Calculated properties

Within DFT-r2SCAN, double perovskite Ba2NiMoO6 is found to have a ΔEf of -2.5 eV atom⁻¹.
Experiment gives Ag6GeO4(SO4) (I41/amd) a volume of 14.42 Å³/atom (diffraction). Ag6GeO4(SO4) (I41/amd, #141) was studied in DFT-HSE06, where its volume equals 15 Å^3/atom.
Within r2SCAN+U, lyonsite-type Li2Zn2Mo3O12 is found to have a theoretical direct gap Eg^dir of 3.63 eV and a theoretical E_gap with SO coupling of 3.50 eV.
Within r2SCAN0, Sr23Ca8HoO32 (P4/mmm) is found to have a volume of 16 Å^3/atom.
the Lu-Mn-Co compound Lu2MnCo2 (Immm, #71) was studied in DFT-r2SCAN, where its volume equals 17 Å^3/atom.
Within r2SCAN+rVV10, the (11-1) surface of Ag2Al2Te3S (C2) is found to have a specific surface energy of 0.5 J m-2.
OsSi15C16 (Cm, #8) was studied in DFT-r2SCAN, where its volume equals 11 Å^3/atom.
The (10-1) surface plane of Cs2NaVO4 (cesium sodium vanadium oxide) (P21/m, #11) was studied in HSE06, as a correction to r2SCAN+rVV10, where its ionization energy (HSE06) equals 5.10 eV and its depth of the HSE06 conduction band edge below the vacuum level at the most stable surface equals -0.49 eV.
Within RPA, on RPBE's structures, the (001) surface plane of CeMnRuGe2 (cerium manganese ruthenium germanide) (I-4m2, #119) is found to have a RPA adsorption energy of H of -0.21 eV.
Sr2PoTe (P4/nmm) was studied in r2SCAN+U ΔSCF, scaled to measurement, where its estimated position of the lowest-energy 4f–5d absorption of trivalent cerium equals 2.70 eV.
The (001) surface plane of CaMg12Zn23O36 (calcium magnesium zinc oxide) (Cm, #8) was studied in DFT-r2SCAN, where its specific surface energy equals 1.1 J m-2.
Within DFT-PBEsol, Li3As (lithium arsenide) (P63/mmc, #194) is found to have a shear modulus G of 32 GPa and a Young's modulus of 73 GPa.
ScZrSe6 (scandium zirconium selenide) (Pm, #6) was studied in optB86b-vdW, where its crystallographic density Dx equals 5.35 g/cc, its ΔE vs. competing phases equals 55 meV atom⁻¹ and its density of states at the Fermi energy equals 0.28 per eV per atom.
Experiment gives Bi2Te2Se (R-3m) a density of 8.08 g/cm³ (kawazulite, calculated from X-ray cell). tetradymite-type Bi2Te2Se (R-3m, #166) was studied in r2SCAN+rVV10, where its crystallographic density Dx equals 7.56 g/cc and its cohesive energy equals 2.91 eV atom⁻¹.
the Mg-Rh-Ag compound Mg4RhAg3 (P4/mmm, #123) (compare: elements) was studied in DFT-PBEsol, where its PBEsol equilibrium volume equals 16.86 Å^3/atom and its energy of formation ΔEf (GGA-PBEsol) equals -0.303 eV atom⁻¹.
Li on Ti's site in TiO2-II (Pbcn) was studied in the study of a defect in HSE06 (with r2SCAN's lattice and size correction), where its depth of the defect donor level from the conduction band edge (HSE06 hybrid functional) equals 2.89 eV, its HSE06 defect acceptor level above the VBM equals 1.34 eV and its HSE06 energy separation between the deepest defect level and the nearest band edge equals 1.34 eV.
Within r2SCAN+rVV10, the Sr-Pd-Ga compound SrPd6Ga4 (P-6m2, #187) is found to have a net magnetic moment μ of 0.0 μ_B/atom.
Within DFT-r2SCAN, the La-Co-Sn compound La6CoSn2 (Fm-3m, #225) is found to have a shear modulus G of 23 GPa and a Young's modulus of 59 GPa.
Ca5Si2N6 (C2/m, #12) was studied in DFT-HSE06, where its theoretical direct gap Eg^dir equals 3.77 eV, its crystallographic density Dx equals 3.08 g/cc and its ΔE vs. competing phases equals -33 meV atom⁻¹.
Within DFT-r2SCAN, the Ni-In compound Ni3In7 (Im-3m, #229) is found to have a theoretical Eg of 0.0 eV.
Ca3La4O9 (calcium lanthanum oxide) (Cc, #9) was studied in DFT-r2SCAN, where its shear modulus G equals 48 GPa and its Young's modulus equals 126 GPa.
Within r2SCAN+rVV10, AgCuMgSnTe4 (I-4, #82) is found to have a theoretical Eg of 0.4 eV.
The point defect Li(i) in Ba2CaO3 (barium calcium oxide) (P-3m1, #164) was studied in the study of a defect (r2SCAN, against HSE06's band edges), where its ΔHf of the defect at EF = E_VBM + Eg/2 in its most favorable growth limit equals -1.00 eV and its formation energy of the interstitial with the Fermi level at midgap, referenced to the pure element equals -1.25 eV.
Na2Pb3S4 (sodium lead sulfide) (R-3m, #166) was studied in optB86b-vdW, where its crystallographic density Dx equals 5.82 g/cc and its ΔE vs. competing phases equals 23 meV atom⁻¹.
Mg8Cd16Zn7CrSe32 (C2) was studied in r2SCAN+rVV10, where its crystallographic density Dx equals 4.97 g/cc, its ΔE vs. competing phases equals 26 meV atom⁻¹ and its cohesive energy equals 3.06 eV atom⁻¹.
Within r2SCAN+rVV10, the (001) surface plane of K2Mo2O7 (potassium molybdenum oxide) (P-1, #2) (remark: about 0.9 eV more on a face of like energy) is found to have an electron affinity Eea calculated with a semilocal XC functional of 2.95 eV and an ionization potential (semilocal DFT) of 6.67 eV.
Within DFT-r2SCAN, the point defect Cl(i) in HfZr4O (hafnium zirconium oxide) (C2/c, #15) is found to have an interstitial chlorine binding energy of 1.35 eV, a relaxation volume of one Cl interstitial of 14.8 Å³ and a net cell magnetic moment change ΔM for one added Cl atom of 0.00 μB.
Cs2Se2 (cesium selenide) (Pbam, #55) was studied in r2SCAN+rVV10, where its B0 equals 18 GPa.
Within DFT-r2SCAN, RbCuF5 (rubidium copper fluoride) (P4/mmm, #123) is found to have an equilibrium crystal shape (ECS) elongation of 1.29, a Wulff shape flatness of 1, a Wulff area ratio A_{hkl}/A_total for the dominant form of 29 %, an area-averaged γ of the equilibrium crystal shape (ECS) of 0.227 J m-2, a formation energy at a particle size of 5 nm of -1.850 eV atom⁻¹ and a Wulff shape sphericity Ψ of 0.95.
Within DFT-r2SCAN, Sc2NbN (scandium niobium nitride) (Immm, #71) is found to have a ΔEf of -0.9 eV atom⁻¹.
The (101) surface plane of monoclinic AgSbS2 (C2/c, #15) was studied in r2SCAN+rVV10, where its specific surface energy equals 0.4 J m-2.
Within DFT-r2SCAN, the point defect Ne(i) in Sc3Ge4 (scandium germanide) (Cmcm, #63) is found to have an interstitial neon binding energy of -3.40 eV, a relaxation volume of one Ne interstitial of 17.3 Å³ and a net cell magnetic moment change ΔM for one added Ne atom of 0.00 μB.